Computed values

We ran rev-vdW-DF2 on a substitutional tungsten impurity at the palladium site (W_Pd) (4-fold site) in trigonal Pd₂Si (space group #157) (1/18 substitution) and found that its electronic DOS in a window of about ±0.4 eV centered on the Fermi energy is 0.355 states/eV per atom.

When orthorhombic Ba₆ZnHg₂In₃ (space group #71) is calculated with MACE-MPA-0 (machine-learned potential), the arithmetic mean of the Voigt and Reuss shear moduli is 16.70 GPa, the isotropic Young's modulus in the Voigt–Reuss–Hill (VRH) scheme is 41.21 GPa, the maximum zone-centre phonon frequency ω_max of the modelled cell is 84.44 1/cm, the mixing energy relative to Ba₂ZnIn and Ba₂HgIn in the Fm3̄m structure is 0.965 meV atom⁻¹, the Poisson's ratio (Voigt–Reuss–Hill average) is 0.234 and the vL (polycrystal) is 2.829 km/s.

When Gd substituting for La (16-fold site) in La6Al7 (space group R-3m) (1 in 12) is calculated with PET-OMat-S (machine-learned potential), the substitution energy E_sub is 0.09 eV.

We ran HSE06+D3(BJ) on a 2D slab of rhombohedral BiSbSeTe₂ (space group #166) (1L) and found that its theoretical direct band gap is 1.463 eV and its directional harmonic mean hole mass ⟨1/mh*⟩⁻¹ is 0.290 mₑ.

We ran DFT-HSE06 on monoclinic Cd₅SSeTe₃(0 1 0) (space group #8) (6.7 Å slab) and found that its theoretical direct band gap is 2.332 eV.

When a substitutional osmium impurity at the iron site (Os_Fe) (13-fold site) in epsilon-Fe₅Al₈ (1/10 substitution) is calculated with AM05 (remark: doubtful), the net magnetic moment of the simulation cell (spin only) is 14.34 μB.

When trigonal Zr₆FeSb₂ (space group #157) is calculated with r²SCAN+SOC, the electronic DOS in a window of about ±0.4 eV centered on the Fermi energy is 0.911 states/eV per atom.

We ran DFT-r2SCAN on a substitutional zinc impurity at the aluminum site (Zn_Al) (site 1 of 3) in trigonal AgAl (space group #156) (3.7% Zn-doped) and found that its a is 2.930 Å, its unit-cell edge length c is 13.31 Å, its mean dopant-site bond length (CN = 12) is 2.847 Å and its atomic volume change ΔΩ/Ω0 is -0.147 %.

When monoclinic Sc₂Ni₆Si(1 1 0) (space group #12) (8.6 Å slab) is calculated with BEEF-vdW, the WF is 3.88 eV.

When a substitutional gallium impurity at the tin site (Ga_Sn) (next to 12 Nb) in orthorhombic Ta₂Nb₁₀Sn₃As (space group #47) (1/6 substitution) is calculated with DFT-r2SCAN, the a is 5.220 Å, the lattice parameter b is 5.271 Å, the unit-cell edge length c is 10.48 Å, the mean dopant-site bond length (CN = 12) is 2.889 Å and the atomic volume change ΔΩ/Ω0 is -0.944 %.

We ran MACE-MPA-0 (machine-learned potential) on tetragonal Fe₂RhAu₅Al₄ (space group #139) and found that its atomic volume is 15.4 Å3/atom.

We ran TM on a (110) film of MoP (about 8 Å thick) and found that its WF is 4.39 eV.

When Mn substituting for Sb in rhombohedral Sb2Te3 (space group R-3m) (1 in 14) is calculated with DFT-HSE06, the theoretical max. energy gap near EF is 0.475 eV and the maximum site-projected spin moment is 4.439 μB. Experimentally, undoped Sb2Te3 (R-3m) has a band gap of 0.28 eV.

We ran DFT-PBEsol on Cs2PuO2Cl4 (space group C2/m) and found that its closest atom–atom distance is 1.751 Å.

We ran sX-LDA on rhombohedral Ba₂AuO₂I(112̄0) (space group #166) (8.7 Å slab) (remark: doubtful: it includes the strain energy of another functional's geometry) and found that its surface energy per unit area is 0.47 J m⁻².

When a 2D slab of monoclinic HfSn₃S₄Se₄ (space group #8) (2-layer) is calculated with r²SCAN+D3(BJ), the theoretical direct band gap is 0.874 eV.